First-principles data

1. HgBe7Te8 [Pm]: r²SCAN formation energy -0.39 eV per atom
2. PbSiCl6 [P312]: PBE+D3(BJ) formation energy -1.16 eV per atom
3. ordered RuGe0.75Si0.25 [R3]: GGA-PBE (remark: doubtful: it includes the strain energy of another functional's geometry) formation energy -0.33 eV per atom
4. B4AsSb3 [P-4m2]: GGA-PBE formation energy 0.32 eV per atom
5. NbTiGa6 [C2/m]: GGA-PBEsol formation energy -0.42 eV per atom
6. Al3B3N4As2 [P3m1]: PET-MAD-S 1.6 (machine-learned potential) (remark: doubtful: it includes the strain energy of another functional's geometry) formation energy -0.14 eV per atom
7. SrInBi [P6_3/mmc]: PET-OMAD-S (machine-learned potential) formation energy -0.50 eV per atom
8. Ca3SbVO7 [I4mm]: GGA-PBE formation energy -2.39 eV per atom
9. ordered Sc0.5In0.5N [P3m1]: GGA-PBEsol formation energy -0.89 eV per atom
10. SiC [P6_3/mmc]: r²SCAN formation energy 0.50 eV per atom [experimental value: SiC (β, cubic, F-43m): formation enthalpy -65.3 kJ/mol (298 K)]
11. AlSb [P-6m2]: rSCAN (remark: doubtful: it includes the strain energy of another functional's geometry) formation energy 0.39 eV per atom [experimental value: AlSb (F-43m): formation enthalpy -50.2 kJ/mol]
12. W6PtPd [P4/mmm]: GGA-PBE formation energy 0.10 eV per atom
13. Si2GeO6 [C2]: GGA-PBEsol formation energy -2.48 eV per atom
14. ordered WS1.5Se0.5 [P2_1/m]: LDA (remark: doubtful: it includes the strain energy of another functional's geometry) formation energy -0.91 eV per atom
15. CO2 [Fd-3m]: LDA (remark: doubtful) formation energy -0.63 eV per atom
16. Sn5Zn2O7 [C2/m]: GGA-PBEsol formation energy -1.12 eV per atom
17. Ge3S5Te, 2D form: MACE-MPA-0 (machine-learned potential) formation energy -0.13 eV per atom
18. AuScO3 [C2/c]: GGA-PBE formation energy -1.72 eV per atom
19. ilmenite-type LiNbO3 [R-3]: GGA-PBEsol formation energy -2.65 eV per atom [experimental value: LiNbO3 (rhombohedral, R3c): formation enthalpy -1342 kJ/mol (powder, 298 K, oxide melt solution calorimetry with thermochemical cycle)]
20. LiCa4GaAs4 [Cm]: GGA-PBE formation energy -1.00 eV per atom
21. CrB4 [Immm]: revTPSS (remark: doubtful: it includes the strain energy of another functional's geometry) formation energy -0.33 eV per atom
22. ZnHgS2 [R3m]: r²SCAN formation energy -0.55 eV per atom
23. In3GaP3Sb [Pm]: vdW-DF-C09 formation energy -0.11 eV per atom
24. LiV2O4 [Fd-3m], started as Fd-3m: r²SCAN (remark: doubtful: it includes the strain energy of another functional's geometry) formation energy -2.63 eV per atom
25. IrPtAu2 [P-6m2]: r²SCAN formation energy 0.27 eV per atom
26. h-MgO [P63/mmc]: LDA formation energy -3.04 eV per atom [experimental value: MgO (rock salt, Fm-3m): formation enthalpy -143.9 kcal/mol]
27. NaLiSe2 [P3m1]: GGA-PBEsol formation energy -0.81 eV per atom
28. rutile SnO2 [P42/mnm], started as Imma: LDA formation energy -1.91 eV per atom [experimental value: formation enthalpy -577.6 kJ/mol, or -1.995 eV/atom (298 K)]
29. Pb4C3Ge [R3m]: LDA formation energy 1.25 eV per atom
30. TaVO5 [Pm]: WC (remark: doubtful: it includes the strain energy of another functional's geometry) formation energy -2.48 eV per atom
31. LaLuAl2O6 [Pmma], ordered Pmma structure with 67% unlike-atom pairs: TPSS (remark: doubtful: it includes the strain energy of another functional's geometry) formation energy -3.41 eV per atom
32. NaNbO3 [Pm-3m]: r²SCAN (remark: doubtful: it includes the strain energy of another functional's geometry) formation energy -2.73 eV per atom [experimental value: NaNbO3 (Pbcm): formation enthalpy -1315.9 kJ/mol, or -2.7277 eV/atom (298 K)]